Computed values

With HSE12s+SOC, we obtain for the (101) surface of KTlSe2 (space group I4/mcm) (13.2 Å film) a calculated bandgap of 2.07 eV.

Experiment gives TaSe3 (P21/m) a band gap of 0 eV (a metal, no gap). Calculations on tantalum triselenide (TaSe3) (space group P2_1/m) with r²SCAN+rVV10 yield a calculated bandgap of 0.00 eV.

Calculations on the InGa2Al2P5(100) surface (space group I-4m2) (d_slab = 5.9 Å) with r²SCAN+D3(BJ) yield a calculated bandgap of 0.41 eV.

Calculations on the (10-10) surface plane of tin ditelluride (SnTe2) (space group P-3m1) (d_slab = 11.1 Å) with optPBE-vdW yield a calculated bandgap of 0.00 eV.

Calculations on a (110) film of PbO2 (about 9 Å thick, with S for the outermost O) with HSE06 yield a calculated bandgap of 1.58 eV.

With HSE06, we obtain for the (001) surface plane of silver metaborate (AgBO2) (space group C2/c) (d_slab = 11.4 Å) a calculated bandgap of 3.46 eV.

Calculations on the TaCo6Ge6(10-11) surface (space group P6/mmm) (d_slab = 11.2 Å) with HISS yield a calculated bandgap of 0.00 eV.

As measured, bulk ScVO4 (I41/amd) has an optical gap of 3.49 eV (77 K, lowest band of the luminescence excitation spectrum). Calculations on the scheelite-type scandium vanadate(001) surface (d_slab = 7.9 Å) with HSE06 yield a calculated bandgap of 4.04 eV.

With optPBE-vdW, we obtain for Zr2Cu3AgSi4 (space group C222) a calculated bandgap of 0.00 eV.

With LDA, we obtain for Cu2NiAl3 (space group P4/mmm) a calculated bandgap of 0.00 eV.

Calculations on RbBrF (space group I4/mmm) with mBEEF yield a calculated bandgap of 3.03 eV.

Calculations on the MoRhPt(110) surface (space group I4mm) (d_slab = 3.9 Å) with r²SCAN yield a calculated bandgap of 0.00 eV.

Calculations on the Ba3Au2Ge4(001) surface (space group C2/m) (d_slab = 9.0 Å) with HSE06 yield a calculated bandgap of 0.00 eV.

With HSE06, we obtain for the (10-10) surface of Ca4RhAg3 (space group R-3m) (5.8 Å film) a calculated bandgap of 0.00 eV.

With GGA-PBEsol, we obtain for Pb2HfNbO6 (space group Fm-3m) a calculated bandgap of 0.00 eV.

With HSE06+D3, we obtain for ZrS2I2 (space group P-1) a calculated bandgap of 2.13 eV.